potassium fluoride (KF) [Fm-3m] by MACE-MPA-0 (a learned potential that was trained on PBE), at its own relaxed structure and not DFT's → formation energy from the elements -2.71 eV per atom; vs expt.: formation enthalpy -134.5 kcal/mol, or -2.916 eV/atom (298 K)
monoclinic copper(II) oxide by r2SCAN+U → formation energy from the elements -0.80 eV per atom; vs expt.: formation enthalpy -157.3 kJ/mol (tenorite, 298 K)
tetragonal silver thiogallate by PBE+D3 → formation energy from the elements -0.52 eV per atom; vs expt.: formation enthalpy -302.8 kJ/mol (298 K, EMF)
Tl2TeI6 [P21/c] by revTPSS → formation energy from the elements -0.37 eV per atom
yttrium tritelluride (YTe3) [Cmcm] by vdW-DF-cx → formation energy from the elements -0.97 eV per atom
gallium(III) chloride (GaCl3) [C2/m] by PET-OMATPES (a learned potential that was trained on r2SCAN), at its own relaxed structure and not DFT's → formation energy from the elements -1.31 eV per atom; vs expt.: formation enthalpy -525 kJ/mol (298 K, thermochemical tables)
paramelaconite (Cu4O3) by B3LYP → formation energy from the elements -0.73 eV per atom
cubic Laves phase LuAl2 [Fd-3m] by PET-MAD (a learned potential that was trained on r2SCAN), at its own relaxed structure and not DFT's → formation energy from the elements -0.51 eV per atom